Simulation summary

| crystal | symmetry | method | Ce(III) luminescence Stokes shift (est.) [eV] | estimated FWHM of each of the two Ce³⁺ emission bands at 300 K [meV] |
|---|---|---|---|---|
| Li10BaLa4Al4SiO20 | I-42m | an estimate of Ce³⁺'s light (PBEsol ΔSCF and a learned potential's force constants) | 0.22 | 194 |
| Lu3YO6 | R3 | an estimate of Ce³⁺'s light (r2SCAN+U ΔSCF and a learned potential's force constants) | 0.83 | 371 |
| K2GdBr5 | Pnma | an estimate of Ce³⁺'s light (r2SCAN+U ΔSCF and a learned potential's force constants) | 0.08 | 111 |
| CaAl2SiO6 | P21/c | an estimate of Ce³⁺'s light (PBEsol ΔSCF and a learned potential's force constants) | 0.33 | 236 |
| Li3La(CN2)3 | R3c | an estimate of Ce³⁺'s light (r2SCAN+U ΔSCF and a learned potential's force constants) | 0.26 | 216 |
| Rb5Gd2Sc3O10 | Cmcm | an estimate of Ce³⁺'s light (r2SCAN+U ΔSCF and a learned potential's force constants) | 0.29 | 237 |
| Li2SrSiO4 | I-42m | an estimate of Ce³⁺'s light (r2SCAN+U ΔSCF and a learned potential's force constants) | 0.17 | 173 |
| Cs2KLuH6 | Fm-3m | an estimate of Ce³⁺'s light (PBEsol ΔSCF and a learned potential's force constants) | 0.27 | 329 |
| monticellite (calcium magnesium orthosilicate) | Pnma | an estimate of Ce³⁺'s light (PBEsol ΔSCF and a learned potential's force constants) | 0.24 | 213 |
| Cs2BaSrBr6 | P21/c | an estimate of Ce³⁺'s light (PBEsol ΔSCF and a learned potential's force constants) | 0.17 | 158 |
| Ba4Sr5B6N12 | P-43m | an estimate of Ce³⁺'s light (r2SCAN+U ΔSCF and a learned potential's force constants) | 0.23 | 203 |
| Ba5(BO3)3Br | P63 | an estimate of Ce³⁺'s light (r2SCAN+U ΔSCF and a learned potential's force constants) | 0.88 | 372 |